First-principles data

AgBS2 (space group I-42d) / HSE / calculated bandgap energy 3.03 eV
Ga4P2AsSb (space group P-4m2) / DFT-LDA / calculated bandgap energy 0.36 eV
BaMg2AgZn (space group I4mm) / HSE / calculated bandgap energy 0.00 eV
Ba2La2Ag2SeS5 (space group Cm) / DD-r²SCANH+SOC / calculated bandgap energy 2.55 eV
Y2ScInN4 (space group I4/mmm), at 9 GPa / HSE / calculated bandgap energy 1.82 eV
TaVRu2 (space group P4/mmm) / HSE / calculated bandgap energy 0.00 eV
MgZnSn2O6 (space group Imm2) / r²SCAN+D3(BJ) / calculated bandgap energy 1.47 eV
Sr2CoO3 (space group Immm), on the lattice of Ca2CoO3 / HSE (remark: doubtful) / calculated bandgap energy 2.48 eV
TiZn2Si (space group C2/m) / BEEF-vdW / calculated bandgap energy 0.00 eV
Pb2MgSnS4 (space group P2/m), on the lattice of Pb2MgSnSe4 / r²SCAN0 / calculated bandgap energy 1.44 eV
Sr2BaPbTe4 (space group P2/m) / HISS+SOC / calculated bandgap energy 2.11 eV
AgZn2AlS3O (space group Cm) / LMBJ / calculated bandgap energy 2.44 eV
Zr5Li (space group P4/mmm) / HSE / calculated bandgap energy 0.00 eV
ScGe (space group Cmcm) / r²SCAN+SOC / calculated bandgap energy 0.00 eV
TiTa2Cr (space group P4/mmm) / N12-SX / calculated bandgap energy 0.00 eV
Cs3ZnF6 (space group P-1) / vdW-DF-C09 / calculated bandgap energy 0.00 eV
scheelite-type CaMoO4 (space group I41/a), -2% biaxial strain in the (001) plane / HSE / calculated bandgap energy 4.90 eV; vs observed: unstrained CaMoO4 (I41/a): band gap = 4.76 eV (single crystal, optical absorption edge)
Mo2RhC (space group P63/mmc) / GGA-PBEsol / calculated bandgap energy 0.00 eV
BeZn4S4Te (space group R3m), -3.6% uniaxial strain along [11-20], other dimensions held / MGGAC / calculated bandgap energy 1.09 eV
zinc-blende ZnO, +1.6% biaxial strain in the (110) plane, other dimensions held / HSE / calculated bandgap energy 2.12 eV; vs observed: unstrained ZnO (zinc blende, F-43m): band gap = 3.27 eV
SrSnF6 (space group Fm-3m) / DD-r²SCANH / calculated bandgap energy 12.88 eV
ZrGeO4 (space group I41/a) / HSE / calculated bandgap energy 5.80 eV
AgMgInS3 (space group Cm) / HISS+SOC / calculated bandgap energy 2.30 eV
Zr2Te3SeCl4 (space group Cm), +3% shear strain between [100] and [010] / HSE (remark: doubtful: two programs disagree under PBEsol) / calculated bandgap energy 1.74 eV